DFT results

Crystal & Symmetry & Case & experimental value & Theory & B$_{0}$ [GPa] \\
\hline
InAl$_{2}$Bi$_{3}$ & P3m1, No. 156 & - & - & DFT-PBEsol & 40 \\
wurtzite SiGe & P6$_{3}$mc, No. 186 & initially wurtzite & - & GFN1-xTB (tight binding) & 76 \\
Tl2BrI & P4/mmm & - & - & DFT-PBE & 18 \\
zinc germanium dinitride (ZnGeN$_{2}$) & P$\bar{6}$m2, No. 187 & - & - & PET-OMAD-S (machine-learned potential) & 170 \\
YSn$_{2}$Pb & P4/mmm, No. 123 & - & - & DFT (LDA) & 66 \\
Hg$_{3}$SeTe$_{2}$ & P3m1, No. 156 & at the lattice parameters of Cd$_{3}$SeTe$_{2}$ & - & PET-OMAD-S (machine-learned potential) & 46 \\
TaNbN & P4/nmm, No. 129 & - & - & DFT-PBEsol & 276 \\
zinc-blende ZnSe & F-43m & - & bulk modulus = 64.57 GPa & DFT-PBE & 57 \\
In2GaSbAs2 & P3m1 & - & - & DFT-PBE & 46 \\
Al2RuFeO6 & R3 & - & - & MACE-MPA-0 (machine-learned potential) & 180 \\
Al$_{3}$As$_{2}$Sb & Cm, No. 8 & - & - & PET-OMAD-S (machine-learned potential) & 60 \\
open-framework elemental silicon (Si24) & - & - & bulk modulus = 91 GPa (powder, synchrotron X-ray diffraction in a diamond anvil cell) & spline MEAM (force field) & 112 \\